Computed values

According to PBEsol, W₂AlN (P6₃/mmc, hexagonal) has an average volume per atom of 13 Å³/atom.
At the PBEsol level, zinc-blende InP (F-43m) shows an average volume per atom of 25 Å³/atom. Measurements on it find a volume of 25.41 Å³/atom (diffraction).
At the PBEsol level, Hf₂Pd (I4/mmm, tetragonal) shows an average volume per atom of 19 Å³/atom. Experimentally, it has a volume of 19.48 Å³/atom (diffraction).
According to PBE, B2 ScAg (Pm-3m, cubic) has an average volume per atom of 20 Å³/atom. As measured, it has a volume of 19.86 Å³/atom (diffraction).
At the PET-MAD-S 1.6 (machine-learned potential) level, rock-salt NaBr (ε_biax = +2% in the (111) plane) shows an average volume per atom of 27 Å³/atom. In experiments on unstrained NaBr (Fm-3m), the volume is 26.65 Å³/atom (305 K, diffraction).
According to EAM (force field), WMo₂ (P-3m1, trigonal) has an average volume per atom of 16 Å³/atom.
According to PBEsol, CaZn2N2 (P-3m1) has an average volume per atom of 12 Å³/atom.
At the MEAM (force field) level, hcp Y (P63/mmc) (+0.5% biaxial strain in the (0001) plane) shows an average volume per atom of 33 Å³/atom. In experiments on unstrained Y (P63/mmc), the volume is 33.18 Å³/atom (diffraction).
According to GFN1-xTB (tight binding), zinc-blende BP (F-43m, cubic) (ε_biax = -3% in the (111) plane) has an average volume per atom of 11 Å³/atom. When unstrained BP (F-43m) is measured, the volume is 11.68 Å³/atom (diffraction).
At the Stillinger-Weber (force field) level, Cd₄S₃Se (P-43m, cubic) shows an average volume per atom of 26 Å³/atom.
At the PET-OMat-S (machine-learned potential) level, HfNiSi (F-43m) (at 2 GPa) shows an average volume per atom of 16 Å³/atom.
At the PBEsol level, Ru2Cu (P-3m1) shows an average volume per atom of 13 Å³/atom.
At the GFN1-xTB (tight binding) level, InGaN₂ (R3m, rhombohedral) (under uniaxial strain of +1.5% in the [0001] direction) shows an average volume per atom of 15 Å³/atom.
At the LDA level, Co₂ZrSi₂ (I4/mmm, tetragonal) (pressurized to 5 GPa) shows an average volume per atom of 13 Å³/atom.
At the PBEsol level, Au₂PdSn (P-6m2, hexagonal) shows an average volume per atom of 20 Å³/atom.
At the PBEsol+D3 level, beta-AgI (P63mc) (at 2 GPa) shows an average volume per atom of 31 Å³/atom. Experimentally, AgI (P63mc) at ambient pressure has a volume of 34.03 Å³/atom (diffraction).
At the r²SCAN level, B32 LiAl (pressurized to 20 GPa) shows an average volume per atom of 12 Å³/atom.
At the PET-OMat-S (machine-learned potential) level, rock-salt ScN (pressurized to 4 GPa) shows an average volume per atom of 11 Å³/atom. Measurements on ScN (Fm-3m) at ambient pressure find a volume of 10.94 Å³/atom (diffraction).
According to r²SCAN, rock-salt CsF (Fm-3m, cubic) (ε_biax = -1% in the (001) plane) has an average volume per atom of 27 Å³/atom. Measurements on unstrained CsF (Fm-3m) find a volume of 27.11 Å³/atom (diffraction).
According to r²SCAN, RbIn (Fd-3m, cubic) has an average volume per atom of 35 Å³/atom.
According to CHGNet 0.3.0 (machine-learned potential), L12 ScIn₃ has an average volume per atom of 24 Å³/atom. Experimentally, it has a volume of 22.18 Å³/atom (diffraction).
According to PBEsol, antifluorite Na₂S (Fm-3m, cubic) has an average volume per atom of 23 Å³/atom. In experiments on it, the volume is 23.39 Å³/atom (diffraction).
According to PBEsol, TaHf₂C₃ (P-3m1, trigonal) has an average volume per atom of 12 Å³/atom.
According to PET-OMat-S (machine-learned potential), Ba₂N (R-3m, rhombohedral) (pressurized to 0.5 GPa) has an average volume per atom of 34 Å³/atom. In experiments on Ba2N (R-3m) at ambient pressure, the volume is 35.03 Å³/atom (293 K, diffraction).